DFT results

compound	symmetry	system	method	remark	result	measured
lanthanum lutetium oxide	#156	-0.8% biaxial strain in the (0001) plane	SCAN	-	theoretical bandgap energy 4.67 eV	LaLuO3 (Pnma): optical gap = 5.6 eV (at an unstated temperature, on a single crystal)
K2HgF4	I4/mmm	-	SevenNet-0+D3(BJ) (machine-learned potential)	-	V/N 19.9 A^3/atom	-
Fe6PtNi	P4/mmm	-	PBEsol	-	total magnetic moment per atom 2.18 μB per atom	-
molybdenum(IV) sulfide	-	2D slab, +4.5% biaxial strain in its plane	LDA	-	CBM depth below vacuum 5.03 eV	-
Al₃La₂LuO₉	#65	-	r²SCAN	-	a 5.298 Å; unit-cell edge length b 15.87 Å; c lattice constant 3.741 Å; volumetric mass density 7.156 g cm⁻³; average nearest-neighbour interatomic distance 2.015 Å; shortest Al–neighbor distance in the first coordination shell 1.860 Å	-
AlGaIn₂S₆	#1	-	PBEsol	-	conduction-band effective mass 0.24 m_0	-
WMoS2Te2	P-6m2	-	r²SCAN	doubtful: the gap is so narrow that the bands may be crossed or inverted	theoretical Eg (direct) 0.404 eV	-
MgO₃Pb	#221	-	PBEsol	-	volumetric mass density 6.418 g cm⁻³; average nearest-neighbour interatomic distance 2.256 Å; a 4.166 Å; average of the 12 shortest interatomic distances from the Mg site 2.946 Å	-
Co₃Mn	#123	+1% biaxial strain in the (001) plane	MACE-MPA-0 (machine-learned potential)	-	V/N 11.6 A^3/atom	-
lanthanum gallium oxide	#74	-	PBEsol	-	longest Ga bond length in the first coordination shell 1.983 Å	-
Sr2HfMnO6	P4/mmm	-	MACE-MPA-0 (machine-learned potential)	not the ground state	G_VRH 95.42 GPa; Hill-averaged Young's modulus 236.0 GPa; second-order elastic constant C11 306.4 GPa; second-order elastic constant C12 74.67 GPa; second-order elastic constant C13 70.84 GPa; second-order elastic constant C33 298.6 GPa	-
HfO₈Si₂Zr	#119	-2.4% uniaxial strain along [100]	PBEsol	-	directional harmonic mean hole mass ⟨1/mh*⟩⁻¹ 2.101 m_0; E(ε) − E(0) 8.016 meV atom⁻¹; uniaxial stress (+ tensile, − compressive) -9.721 GPa	-